Simulation summary

Within PBEsol, orthorhombic BAl3P2As2 [No. 25] is found to have an atomic volume of 19.2 A^3/atom.

monoclinic Zr4CO3 [No. 10] was studied in HSE06, where its atomic volume equals 12.1 A^3/atom.

monoclinic Al4SbP3 [No. 4] was studied in PET-OMAD-S+D3(BJ) (machine-learned potential), where its atomic volume equals 19.6 A^3/atom.

Within HSE06, tetragonal Ta3Au intermetallic [No. 123] is found to have an atomic volume of 17.8 A^3/atom. Measurements on Ta3Au (Pm-3n) find a volume of 17.78 Å³/atom (diffraction).

Within PBEsol, β-gallium(III) oxide (biaxially strained by +3% in the (010) plane) is found to have an atomic volume of 11.0 A^3/atom. In experiments on unstrained Ga2O3 (C2/m), the volume is 10.44 Å³/atom (273 K, diffraction).

orthorhombic WP2 (tungsten diphosphide) [No. 71] was studied in vdW-DF, where its atomic volume equals 15.9 A^3/atom. When WP2 (Cmc21) is measured, the volume is 14.64 Å³/atom (diffraction).

Within r²SCAN, LiPd2Au9 [P-3m1] is found to have an atomic volume of 16.7 A^3/atom.

Within PBEsol, tetragonal GaBP2 [No. 115] (-1% uniaxial strain parallel to [001]) is found to have an atomic volume of 15.4 A^3/atom.

Cu3Au-type PtCu3 was studied in EAM (force field), where its atomic volume equals 11.8 A^3/atom.

Within r²SCAN, orthorhombic Co4Ca2B4ON [No. 65] (-1.2% uniaxial strain parallel to [100]) is found to have an atomic volume of 10.2 A^3/atom.

Within PET-MAD-S 1.6 (machine-learned potential), orthorhombic B3N2As [No. 21] is found to have an atomic volume of 8.3 A^3/atom.

trigonal HgCd3Se2Te2 [No. 156] was studied in vdW-DF3-opt1, where its atomic volume equals 31.5 A^3/atom.

Within PET-OMat-S (machine-learned potential), tetragonal WRu2Zn intermetallic [No. 123] is found to have an atomic volume of 14.4 A^3/atom.

Within HSEsol, tetragonal calcium tin sulfide (CaSnS2) [No. 123] is found to have an atomic volume of 23.2 A^3/atom.

trigonal Mo2Ti2S5Te3 [No. 156] was studied in r2SCAN+D3(BJ)-ATM, where its atomic volume equals 21.5 A^3/atom.

Ag2Al2SSe3 [C2] (+2.4% uniaxial strain along [100]) was studied in r²SCAN, where its atomic volume equals 23.8 A^3/atom.

Within PET-OMAD-S (machine-learned potential), rhombohedral BaCaPtGa intermetallic [No. 160] is found to have an atomic volume of 31.8 A^3/atom.

tetragonal Sr2ZnAl7 intermetallic [No. 115] was studied in SevenNet-0 (machine-learned potential), where its atomic volume equals 22.2 A^3/atom.

cubic NbIrSn intermetallic [No. 216] (biaxially strained by +1.6% in the (001) plane) was studied in MACE-MPA-0 (machine-learned potential), where its atomic volume equals 20.8 A^3/atom.

Within r²SCAN, orthorhombic Y2Ir2Cu intermetallic [No. 71] (-1.5% uniaxial strain parallel to [010]) is found to have an atomic volume of 19.4 A^3/atom.

cubic Tl4AsBi3 [No. 215] was studied in HSE06, where its atomic volume equals 38.1 A^3/atom.

Within PET-OMAD-S (machine-learned potential), orthorhombic cadmium zinc telluride (CdZn5Te6) [No. 25] is found to have an atomic volume of 29.0 A^3/atom.

Within PBEsol, trigonal Y3As2Bi [No. 164] (biaxially strained by +0.8% in the (0001) plane) is found to have an atomic volume of 26.0 A^3/atom.

triclinic HgAg2GeTeSSe2 [No. 1] was studied in r²SCAN, where its atomic volume equals 26.9 A^3/atom.